Cu₃LaAl₂O₆ [#12] was studied in r2SCAN, where its density equals 5.466 g/cm³, its average nearest-neighbor distance equals 1.904 angstrom, its lattice parameter along the a axis equals 5.425 angstrom, its lattice parameter b equals 9.420 angstrom, its c equals 5.970 angstrom and its conventional-cell β equals 107.3 deg.

Within revPBE+D3, 3C-SiC is found to have an electron band mass of 0.30 m₀. Measurements on SiC (F-43m) find an electron mass of 0.31 m_e (zincblende).

rock-salt ZrC [#225] was studied in PET-MAD-S 1.6 (machine-learned potential), where its longitudinal sound velocity vl (polycrystalline) equals 8.010 km s⁻¹, its polycrystalline transverse sound velocity equals 4.887 km s⁻¹ and its elastic-constant Debye temperature TD equals 680.4 K. Measurements on ZrC (Fm-3m) find a longitudinal speed of sound of 8.24 km/s (298 K) and a Debye temperature of 690 K (NaCl type, from elastic constants).

Within PET-OMAD-S (machine-learned potential), Ru₂P [#225] is found to have an average volume per atom of 13.7 Å³/atom. Experimentally, Ru2P (Pnma) has a volume of 13.09 Å³/atom (diffraction).

GaAl3N4 [I-42m] (-4.5% biaxial strain in the (100) plane) was studied in HSE06@PBE, where its calculated band-gap energy equals 4.41 eV. In the lab, Al0.75Ga0.25N (alloy, wurtzite, P63mc) shows a band gap of 5.25 eV (film, 300 K, deep-UV photoluminescence).

Within PBEsol, YGaN₂ [#156] (-2.25% biaxial strain in the (11-20) plane, other dimensions held) is found to have an average nearest-neighbor distance of 1.990 angstrom, a minimum first-shell distance around N of 1.895 angstrom and a distance from nitrogen to the furthest atom in its first coordination sphere of 2.277 angstrom.

CuTlTe2 [I-42d] was studied in r2SCAN, where its DOS near EF (about ±0.2 eV) equals 0.078 states/eV per atom.

ordered Ga₀.₅Al₀.₅N [#123] (-3% uniaxial strain along [001], other dimensions held) was studied in r2SCAN, where its lowest zone-center optical phonon frequency (negative if imaginary) equals 252.2 1/cm.